Simulation summary

According to PET-OMat-S (machine-learned potential), In3Al2As3Bi2 (#160) has a Hill shear modulus of 20.82 GPa, a VRH Young's modulus of 53.76 GPa, a Poisson's ratio (Hill) of 0.291, a longitudinal wave velocity of the polycrystalline aggregate of 3.563 km s⁻¹, a polycrystalline transverse sound velocity of 1.933 km s⁻¹ and a ΘD (elastic) of 204.3 K.
At the DFT-r2SCAN level, ordered Sn0.75Ge0.25O2 (#71) (biaxial ε∥ = +1%, (100) plane) shows a V/N of 12 Å^3/atom.
At the DFT-PBEsol level, C14 TiZn2 (P63/mmc) (remark: doubtful) shows a DOS within ~0.4 eV of EF of 1.091 states/eV per atom.
In the lab, unstrained CdS (zincblende, F-43m) shows a band gap of 2.4 eV (300 K, direct). At the GW (G0W0@PBE) level, zincblende CdS (under uniaxial strain of +1.5% in the [001] direction) shows a calculated lowest direct band-gap energy E_dir of 1.899 eV.
At the GFN1-xTB (tight binding) level, RuO2 (#136) (biaxial ε∥ = -2.4%, (001) plane) shows a strain energy Es of 11.29 meV atom⁻¹ and a mean biaxial stress (tension positive) of -7.993 GPa.
According to DFT-PBE, CdIn4As4Te (#160) has an enthalpy of formation of -0.3 eV atom⁻¹.
According to WC, rutile HfO2 (#136) has a hole effective mass mh* harmonically averaged over directions of 2.096 m0.
Experimentally, Ti (α (hcp), P63/mmc) has a bulk modulus of 107.3 GPa (298 K, derived from measured elastic constants). According to LAK, fcc Ti has a bulk modulus B of 108 GPa.
Measurements on Mo (Im-3m) find a density of 10.2 g/cm³ (bc cubic, 293 K) and a = 3.147 Å (bcc, 298 K). According to DFT-PBEsol, bcc Mo has a crystal density of 10.37 g/cm³, a mean nearest-neighbour distance of 2.712 Å, an a-axis lattice constant of 3.132 Å and an average distance from the Mo site to its 8 nearest neighbors of 2.712 Å.
According to DFT-PBE, thiospinel CuIr2S4 (biaxial ε∥ = -3%, (001) plane) has a strain energy Es of 18.18 meV atom⁻¹ and a mean biaxial stress (tension positive) of -5.608 GPa.
According to DFT-r2SCAN, In3AsSb2 (#119) has an a-axis lattice constant of 4.539 Å, a lattice constant c of 19.18 Å, a crystal density of 5.570 g/cm³ and a mean nearest-neighbour distance of 2.757 Å.
Experiment gives unstrained NbO2 (I41/a) a volume of 11.59 Å³/atom (diffraction). According to PET-OMAD-S (machine-learned potential), NbO2 (#12) (biaxial ε∥ = +2.25%, (001) plane) has a V/N of 14 Å^3/atom.